DFT results

Crystal, Symmetry, Case, experimental value, Theory, Mean atomic volume [Å³ per atom]
RuSr2O4, #69, -, RuSr2O4 (I4/mmm): volume 13.56 Å³/atom (diffraction), PET-OMat-S (machine-learned potential), 14.0
simple cubic Sb, -, under an applied pressure of 2 GPa, Sb (Pm-3m) at ambient pressure: volume 31.55 Å³/atom (diffraction), DFT (LDA), 27.5
D023 Al3Zr, #139, under an applied pressure of 4 GPa, Al3Zr (I4/mmm) at ambient pressure: volume 17.34 Å³/atom (diffraction), PET-OMat-S (machine-learned potential), 16.8
γ-MoC, -, uniaxial strain ∥ [0001]: +0.5%, -, DFT-r2SCAN, 10.4
Ni2Pd, #194, under an applied pressure of 2.5 GPa, -, PET-OMat-S (machine-learned potential), 12.5
LiNbO3-type TaLiO3, -, -2.4% (0001) biaxial strain, unstrained TaLiO3 (R3c): volume 10.56 Å³/atom (diffraction), PET-OMat-S (machine-learned potential), 10.5
Mo2NbSi6, #21, -, -, DFT-PBE, 13.9
FeSi-type RuSi, -, -, -, SevenNet-0 (machine-learned potential), 13.0
GeBiSbSe4, #119, -, -, DFT-PBEsol, 26.0
Rb2BaZnF6, P4/mmm, -, -, DFT (LDA), 19.0
HfZrO3Se, Pmm2, -, -, DFT-PBEsol, 15.6
SnHgLiSb2, #115, -, -, DFT-PBE, 31.6
alpha-cristobalite SiO2, -, uniaxial strain ∥ [110]: +2%, "unstrained SiO2 (P41212): volume 14.27 Å³/atom (296 K, diffraction)", PET-OMAD-S (machine-learned potential), 15.3
Al5As2Sb3, #160, -, -, PET-OMat-S (machine-learned potential), 27.5
rock-salt NbC, -, -, volume 11.16 Å³/atom (diffraction), DFT-PBEsol, 11.0
InPt5As, #123, -, -, PET-OMat-S (machine-learned potential), 16.8
AgIrW2, #25, -, -, PET-OMat-S (machine-learned potential), 15.7
Co5IrTa2, #38, -, -, DFT (LDA), 11.9
CuInClBr, Amm2, -, -, rev-vdW-DF2, 22.6
WTaSSe3, #156, -3.6% (11-20) biaxial strain, -, rVV10, 20.1
Ga4Au, #68, -, -, DFT-PBEsol, 18.3
ZnCdS2, #156, -, -, DFT-PBEsol, 21.8
Sn2CuAu, #164, -, -, PW91, 21.6
FeSrKO3, #64, -, -, PBE+U, 16.9
TiZrS4, #115, -, -, DFT-r2SCAN, 19.6
PbCdTe2, #160, -, -, PW91, 42.2
Co8Nb3Ta, #160, +3% (0001) biaxial strain, -, DFT-PBEsol, 12.7
GeSi11, #25, uniaxial strain ∥ [010]: +1%, -, DFT (LDA), 20.1
CuF, F-43m, -, -, SevenNet-l3i5 (machine-learned potential), 14.0
La4B2N5, C2/m, -1.6% uniaxial strain along [100], -, DFT-PBEsol, 14.5
Pb2HfNbO6, P4/mmm, +0.5% uniaxial strain along [001], -, MACE-MPA-0 (machine-learned potential), 14.2
β-P4S5, -, under an applied pressure of 3 GPa, P4S5 (P21/m) at ambient pressure: volume 23.20 Å³/atom (diffraction), r2SCAN+D3(BJ), 20.0